First-principles data

Task: estimate the Stillinger-Weber (force field) result for ZnHgTe2 [R3m] (+1% biaxial strain in the (0001) plane) (remark: without LO-TO splitting).
Answer: highest optical phonon frequency at Γ 264 cm⁻¹

Q: What does HSEsol give for a two-dimensional (2D) nanosheet of GaSbSe3?
A: The theoretical band gap is 0.9 eV.

Q: What does PBE give for orthorhombic LiDy3Cr2Co [No. 63]?
A: The lattice parameter along the a axis is 4.376 Å, the unit cell dimension b is 10.70 Å and the c-axis length is 12.89 Å.

Task: estimate the r2SCAN result for monoclinic SnSi2GeO8 [No. 5] ([010] axis strained uniaxially by +3.6%).
Answer: mean atomic volume 15 Å³ per atom

Task: estimate the PBEsol result for orthorhombic TiW2 [No. 69].
Answer: mean atomic volume 16 Å³ per atom

Experiment gives BAs (F-43m) a volume of 13.63 Å³/atom (diffraction).
Task: estimate the GFN1-xTB (tight binding) result for hexagonal BAs [No. 194].
Answer: mean atomic volume 17 Å³ per atom

Q: What does PW91 give for ZrOHCl [Pmm2] (-0.8% biaxial strain in the (001) plane)?
A: The density of states within about 0.2 eV of the Fermi energy is 0.594 states/eV per atom and the mean carrier speed at the Fermi energy is 2.173 10⁵ m/s.

As measured, Pd (Fm-3m) has a plasma energy of 5.5 eV.
Task: estimate the PBEsol result for Pd.
Answer: density of states within about 0.2 eV of the Fermi energy 2.127 states/eV per atom, mean carrier speed at the Fermi energy 2.997 10⁵ m/s, direction-averaged ωp 7.464 eV and orientation-averaged ρλ product 4.078 10⁻¹⁶ Ω m²